Co3Sn2Pd2Ni (space group P-4m2) by PBEsol -> magnetic moment 0.38 μB per atom
TiNi4Zn2Ge (space group Immm, no. 71) by optB88-vdW -> near-Fermi-level density of states (DOS, window half-width ≈ 0.4 eV) 0.545 states/eV per atom
Ba5Hf4O13 (space group I4/mmm, no. 139) by HSE06 -> computed energy gap 5.14 eV
Mo4Ru5Al (space group P4/mmm, no. 123), sheared by +0.75% between the [100] and [001] axes by PET-MAD-S 1.6 (machine-learned potential) -> elastic strain energy 0.266 meV/atom, shear stress τ 0.719 GPa
CaBeNH (space group P3m1) by PBEsol+D3(BJ) -> E_form -0.77 eV atom⁻¹
SrMg2Ir4Si4 (space group I-42m, no. 121), under 7.5 GPa by WC -> near-Fermi-level density of states (DOS, window half-width ≈ 0.4 eV) 0.374 states/eV per atom
SrSc2ZrO6 (space group P4/mmm, no. 123) by TPSS -> computed energy gap 1.48 eV
MgFe6As4 (space group P-6m2, no. 187) by PBEsol -> a 6.797 angstrom, unit-cell parameter c 3.507 angstrom, theoretical density 7.800 g/cc, mean nearest-neighbour distance 2.364 angstrom
In2AlP3 (space group Imm2, no. 44), using the In2AlAs3 cell parameters by mBJ -> me* 0.13 m_e
HfZrTiSnS8 (space group P2/m, no. 10) by r2SCAN+rVV10 -> computed energy gap 0.30 eV
nitronium nitrate (N2O5) by rev-vdW-DF2 -> volume 11.6 Å³/atom; vs expt.: volume = 11.89 Å³/atom (diffraction)
BaNiO3 (space group P63mc, no. 186), -1% equibiaxial strain in (10-10) by PBEsol (remark: doubtful) -> me* 1.26 m_e